Computed values

* Cd2SSe (P3m1), +2.25% shear strain between [11-20] and [1-100]: DFT-LDA computed lowest direct band-gap energy E_dir 0.503 eV
* Sn3SiS4Se4 (P2/m), +1.5% biaxial strain in the (100) plane, other dimensions held: PBE0 computed lowest direct band-gap energy E_dir 2.328 eV
* Sc2Te3 (Fddd), (100) biaxial strain, ε = +1.5%: HSE06 hybrid DFT computed lowest direct band-gap energy E_dir 0.722 eV, ΔE vs. the undeformed cell 3.405 meV atom⁻¹, direction-averaged in-plane stress σip (positive for tension) 1.144 GPa
* ZrGeO4 (P4/nbm), -1% biaxial strain in the (001) plane: DSH computed lowest direct band-gap energy E_dir 6.658 eV
* Al2SSe2 (Cc), uniaxial [001] strain of +0.5%: TASK computed lowest direct band-gap energy E_dir 4.529 eV
* C14H16Cl2N2O6 (P-1): r2SCAN+D4 computed lowest direct band-gap energy E_dir 1.654 eV
* Cd2Zn3Se5 (I-4m2): r2SCAN+D3(BJ) computed lowest direct band-gap energy E_dir 1.433 eV
* C6H10O6 (C2), under 6 GPa: r2SCAN+D3(BJ) computed lowest direct band-gap energy E_dir 4.406 eV
* C34H30N4S2 (P-1): DFT-LDA computed lowest direct band-gap energy E_dir 0.654 eV
* KAuCl4 (P21/c), +2.4% uniaxial strain along [010]: WC computed lowest direct band-gap energy E_dir 1.201 eV
* ordered RbNaAgSb0.5P0.5 (Pm): B1WC computed lowest direct band-gap energy E_dir 1.855 eV, median ħω of optical transitions 3.741 eV
* PbRbBr3 (Pnma), lattice fixed to that of CsPbBr3: HSE06@PBE computed lowest direct band-gap energy E_dir 3.836 eV
* Cs3KAg2P2 (Pm): DD-r2SCANH computed lowest direct band-gap energy E_dir 2.044 eV
* ordered AgGaS1.5Te0.25Se0.25 (P1): HSE06 hybrid DFT computed lowest direct band-gap energy E_dir 1.926 eV
* C4Se6 (P2_1/c): HSE06+D3(BJ) computed lowest direct band-gap energy E_dir 1.823 eV, reciprocal of the direction-averaged inverse hole effective mass 1.218 mₑ
* beta-CuCNS (R3m): r2SCANh computed lowest direct band-gap energy E_dir 3.392 eV; vs measured: CuCNS (rhombohedral beta-CuCNS, R3m): smallest direct gap = 3.84 eV (film, UV-vis absorption)
* SnZrS2Se2 (P3m1), (0001) biaxial strain, ε = +2.4%: DFT-LDA computed lowest direct band-gap energy E_dir 1.098 eV
* AgBC4N4 (P-43m): GW (G0W0 from HSE06) computed lowest direct band-gap energy E_dir 8.201 eV, median ħω of optical transitions 12.77 eV
* CuCoSnSe4 (Imma), on the lattice of CuCoSnS4: HSE06 hybrid DFT computed lowest direct band-gap energy E_dir 0.675 eV
* C20H19NO4 (P-1), -3.6% biaxial strain in the (010) plane, other dimensions held: RS-DDH computed lowest direct band-gap energy E_dir 3.714 eV
* ScCsS2 (P6_3/mmc), under 0.5 GPa: DD-RSH-CAM computed lowest direct band-gap energy E_dir 4.183 eV
* NaNCO (Pm): rev-vdW-DF2 computed lowest direct band-gap energy E_dir 4.477 eV
* GaBN2 (R3m): LDA (VWN) computed lowest direct band-gap energy E_dir 3.398 eV
* ScGeNO2 (Imma): M05 computed lowest direct band-gap energy E_dir 3.494 eV